Computed values

Q: What does SevenNet-0 (machine-learned potential) give for ordered Sr<sub>0.25</sub>Ca<sub>0.75</sub>O<sub>2</sub> (space group P2)?
A: The cell volume per atom is 13.6 A^3/atom.

Q: What does PET-OMAD-S (machine-learned potential) give for NaVCl6 (space group R-3)?
A: The cell volume per atom is 25.3 A^3/atom.

Task: estimate the DFT-PBEsol result for In2TlAl2Sb5 (space group Imm2) (at 3 GPa).
Answer: cell volume per atom 30.8 A^3/atom

Task: estimate the DFT (r2SCAN) result for W<sub>2</sub>ZnO<sub>4</sub> (space group Fd-3m) ((111) in-plane biaxial strain of -0.75%).
Answer: cell volume per atom 11.0 A^3/atom

Q: What does PET-OMat-S (machine-learned potential) give for GaAl<sub>2</sub>PAs<sub>2</sub> (space group P3m1) ((0001) in-plane biaxial strain of +2.4%)?
A: The cell volume per atom is 23.5 A^3/atom.

Task: estimate the r2SCAN+SOC result for TaNbGe (space group I4mm).
Answer: cell volume per atom 17.0 A^3/atom

Task: estimate the DFT (r2SCAN) result for Ge<sub>2</sub>N<sub>2</sub>O (space group Cmc2<sub>1</sub>).
Answer: cell volume per atom 13.8 A^3/atom
In experiments on Ge2N2O (Cmc21), the volume is 13.68 Å³/atom (diffraction).

Task: estimate the hybrid DFT (HSE06) result for V<sub>2</sub>Al (space group Cmcm) ((010) in-plane biaxial strain of +2%).
Answer: cell volume per atom 13.9 A^3/atom

Q: What does optPBE-vdW give for TiNbMoSi<sub>6</sub> (space group P2)?
A: The cell volume per atom is 14.4 A^3/atom.

Task: estimate the DFT-PBEsol result for ZrIrGa5 (space group P4/mmm).
Answer: cell volume per atom 16.8 A^3/atom

Q: What does PET-MAD-S 1.6+D3(BJ) (machine-learned potential) give for Zn<sub>3</sub>SSe<sub>2</sub> (space group I-4m2) ((001) in-plane biaxial strain of +0.8%)?
A: The cell volume per atom is 21.4 A^3/atom.

Q: What does DFT (LDA) give for dipotassium ditelluride (space group Pbam)?
A: The cell volume per atom is 32.0 A^3/atom.
Measurements on KTe (P63/mmc) find a volume of 42.70 Å³/atom (diffraction).